Calculated properties

We ran PBEsol on KRbMgZn2Se4 [Cm, No. 8] and found that its volume is 25.1 Å³/atom.
We ran HSE06 on Ca2SeH2 [I4/mmm, No. 139] and found that its volume is 16.9 Å³/atom.
We ran r2SCAN on magnesium cadmium zinc oxide (Mg2CdZnO4) [R3m, No. 160] (under uniaxial strain of +1% in the [0001] direction) and found that its volume is 10.4 Å³/atom.
When Na2TlPSe4 [I-42m, No. 121] (under an applied pressure of 6 GPa) is calculated with PBEsol, the volume is 22.8 Å³/atom.
When Mg2CdZnSe4 [Cm] is calculated with vdW-DF-C09, the volume is 26.2 Å³/atom.
When SnSiGe2 [P3m1, No. 156] (under an applied pressure of 6 GPa) is calculated with r2SCAN, the volume is 23.1 Å³/atom.
We ran SG4 on vanadium titanium carbide (V4TiC4) [I4/m, No. 87] and found that its volume is 9.9 Å³/atom.
When rubidium lithium bismuth antimonide (Rb4Li2BiSb) [Amm2, No. 38] (under uniaxial strain of -1.5% in the [001] direction) is calculated with HSE06, the volume is 40.4 Å³/atom.
We ran r2SCAN on intermetallic Zr6ZnSn [Pm-3, No. 200] and found that its volume is 21.6 Å³/atom.
We ran r2SCAN on RbK2TeH [P4/mmm] and found that its volume is 32.2 Å³/atom.
We ran GAM on hafnium cobalt nickel silicide (HfCoNiSi2) [I-4m2, No. 119] and found that its volume is 12.8 Å³/atom.
When TaPd [P4/mmm] is calculated with r2SCAN+D3(BJ)-ATM+SOC, the volume is 15.9 Å³/atom.
Experimentally, TiO2 (Pnma) has a volume of 11.43 Å³/atom (diffraction). We ran GFN1-xTB (tight binding) on ramsdellite titanium dioxide and found that its volume is 9.8 Å³/atom.
We ran LDA on scandium titanium palladium nitride (ScTi2PdN) [I4/mcm, No. 140] and found that its volume is 13.8 Å³/atom.
When intermetallic ZrNiCuAl [P-6m2, No. 187] is calculated with WC, the volume is 14.7 Å³/atom.
When AlNbO4 [I41md] is calculated with PBEsol0+SOC, the volume is 10.1 Å³/atom.